First-principles data

Compound  Symmetry  System  Functional  Remark  Result  observed
SnS<sub>2</sub>  -  free-standing 2D crystal  LDA  -  IP 6.88 eV  -
Ba<sub>2</sub>BiVO<sub>6</sub>  No. 6  -  r²SCAN  -  Fermi-level density of states 0.205 states/eV per atom; spin polarization ratio near the Fermi energy 73.44 %; largest local spin magnetic moment μ<sub>spin</sub> 0.386 μB  -
YLuO<sub>3</sub>  No. 156  in the LaLuO<sub>3</sub> lattice  PBE  -  calculated band gap 3.50 eV  -
wurtzite MgTe  -  -1.2% (0001) biaxial strain  PBEsol  -  cell volume per atom 33.0 Å³ per atom  unstrained MgTe (P63mc): volume = 32.42 Å³/atom (diffraction)
rock-salt HfN  Fm-3m  +2.4% biaxial strain in the (111) plane  PBEsol  -  calculated band gap 0.00 eV  unstrained HfN (Fm-3m): band gap = 0 eV (a metal, no gap)
Ga<sub>2</sub>AlN<sub>3</sub>  No. 156  P3m1 chemical order, 33% hetero-pairs  PBEsol  -  relative energy taking the P3m1 atomic ordering with 17% unlike-species pairs as zero 1.011 meV per atom  -
rhombohedral B<sub>13</sub>N<sub>2</sub>  -  at a pressure of 8 GPa  PET-MAD-S 1.6 (machine-learned potential)  -  cell volume per atom 6.9 Å³ per atom  B13N2 (R-3m) at ambient pressure: volume = 7.00 Å³/atom (297 K, diffraction)
Cd<sub>4</sub>Te<sub>3</sub>Se  No. 221  -  PBEsol  -  cell volume per atom 26.0 Å³ per atom  -
W  Im-3m  -  GFN1-xTB (tight binding)  -  compression modulus 284 GPa  bulk modulus = 314 GPa (bcc)
HfSSe  No. 164  P-3m1 chemical order, 12% hetero-pairs  LDA (VWN)  doubtful: the gap is so narrow that the bands may be crossed or inverted  calculated band gap 0.02 eV  -
spinel ZnIn<sub>2</sub>O<sub>4</sub>  -  -2% uniaxial deformation along [110]  PBEsol  -  E<sub>strain</sub> 2.826 meV per atom; σ<sub>uniaxial</sub> (tensile > 0) -3.395 GPa  -
nantokite (CuCl)  -  -2% uniaxial deformation along [001]  PBE+D4  -  softest optical mode frequency at q = 0 (negative if unstable) 134.1 1/cm  -
In<sub>3</sub>GaSbBi<sub>3</sub>  No. 25  +1% uniaxial deformation along [100]  PBEsol  -  cell volume per atom 27.9 Å³ per atom  -
NbP  No. 109  +2% (001) biaxial strain  PBE  -  cell volume per atom 16.3 Å³ per atom  -
PbSiGe<sub>2</sub>  No. 156  -  PET-OMat-S (machine-learned potential)  -  cell volume per atom 27.4 Å³ per atom  -
PtPdGa<sub>2</sub>  No. 123  -  PBEsol  -  ρ<sub>calc</sub> 12.54 g cm⁻³; mean nearest-neighbor separation 2.664 Å; cell length a 3.087 Å; average Pd-site bond length (8 nearest neighbors) 2.662 Å  -